We ran LDA on a neutral Ni vacancy in ZrNi4Cu (space group F-43m) (24-atom cell) and found that its density of states within about 0.4 eV of the Fermi level is 0.809 states/eV per atom. We ran HSE12s on a chlorine dopant on a phosphorus site (next to 4 Sc, 4 Ti and 1 Zr) in P2ScTi2Zr (space group I4mm) (1 out of 10) and found that its density of states within about 0.4 eV of the Fermi level is 0.469 states/eV per atom. We ran r2SCAN+SOC on GaRuScZr (space group P4mm) and found that its volume is 17.8 Å³/atom. Experiment gives Cu2FeSnS4 (I-42m) a volume of 19.91 Å³/atom (diffraction). When Cu2FeSnS4 (copper iron tin sulphide) (space group I-42m) is calculated with GGA-PBEsol (remark: not the ground state), the volume is 19.0 Å³/atom. When Au2BaGaGe (space group P4/nmm) is calculated with TM, the computed band gap is 0.00 eV. We ran HSE on Sn2Zr3Se8 (space group C2/m) and found that its computed smallest direct gap is 1.466 eV. We ran rev-vdW-DF2 on the (110) surface of ScAu2Al (space group Fm-3m) (11.5 Å film) (remark: doubtful: it includes the strain energy of another functional's geometry) and found that its surface energy is 1.33 J/m2. When an arsenic dopant on a sulfur site (site 2 of 5) in NbS5TeW2 (space group Cm) (As doping level: 10%) is calculated with HSE06+D3(BJ), the density of states within about 0.4 eV of the Fermi level is 0.318 states/eV per atom. We ran vdW-DF3-opt1 on Au7BaPd5 (space group Imm2) and found that its density of states within about 0.4 eV of the Fermi level is 0.509 states/eV per atom. We ran optB86b-vdW on Ta3Nb4N7 (space group Amm2) and found that its density of states within about 0.4 eV of the Fermi level is 0.121 states/eV per atom. We ran PET-OMat-S (machine-learned potential) on Co3Ni2Pt (space group C2/m) and found that its energy of formation is -0.01 eV/atom. We ran GGA-PBEsol on a (110)-oriented film of GeSi5W3 (thickness ~9 Å, Pd replacing the outermost Ge atoms) and found that its work function is 4.62 eV. We ran HSE on Ti substituting for Zr (next to 2 C and 4 N) in Hf3Zr3CN3 (space group P1) (1 in 9) (remark: doubtful: it includes the strain energy of another functional's geometry) and found that its substitution energy is 0.57 eV. When Ag6BaSr2 (space group P6/mmm) is calculated with r²SCAN, the density of states within about 0.2 eV of the Fermi level is 0.356 states/eV per atom. When a neutral niobium vacancy (site 5 of 6) in Nb3Se5 (space group P1) (Nb-rich environment, 48 atoms per supercell) is calculated with HSE (remark: doubtful: it includes the strain energy of another functional's geometry), the defect formation energy is 4.16 eV. We ran r2SCAN+rVV10 on B4Ca2NiRh4 (space group Fmmm) (remark: doubtful: the average over energy may be far from the value at the Fermi level itself, and can even change the other way) and found that its density of states within about 0.4 eV of the Fermi level is 0.172 states/eV per atom. We ran HSE on a (11-20)-oriented BrCa4IN2 surface (space group R-3m) (5.6-Å-thick slab) and found that its computed smallest direct gap is 1.308 eV. When a neutral calcium antisite on the gold site in Au3Ca3Mg2 (space group P-31m) (48-atom supercell) is calculated with r2SCAN+D3(BJ), the density of states within about 0.4 eV of the Fermi level is 0.513 states/eV per atom. We ran LDA on a selenium dopant on a tellurium site (5-fold site) in CoTaTe2 (space group P21/c) (1 out of 16) and found that its density of states within about 0.4 eV of the Fermi level is 0.718 states/eV per atom. When a (311)-oriented L12 FeNi3 surface (space group Pm-3m) (4.2-Å-thick slab) is calculated with PBEsol+SOC, the surface energy is 2.74 J/m2. When Ag3Au5Ga6 (space group Amm2) is calculated with MACE-MPA-0 (machine-learned potential) (remark: doubtful: it relaxed to a cell whose proportions differ from the given one's by over 8%), the energy of formation is -0.06 eV/atom. When a (110)-oriented BaGeP2 surface (space group I-42d) (20.3-Å-thick slab) is calculated with LDA (remark: doubtful: it includes the strain energy of another functional's geometry), the surface energy is 0.61 J/m2. We ran r²SCAN on Y9Zn2Ga (space group Cmmm) and found that its transverse speed of sound in a polycrystal is 2.393 km/s and its elastic Debye temperature is 259.4 K. We ran r²SCAN on Cu2NiO3 (space group Pmmn) (remark: not the ground state) and found that its volume is 9.8 Å³/atom.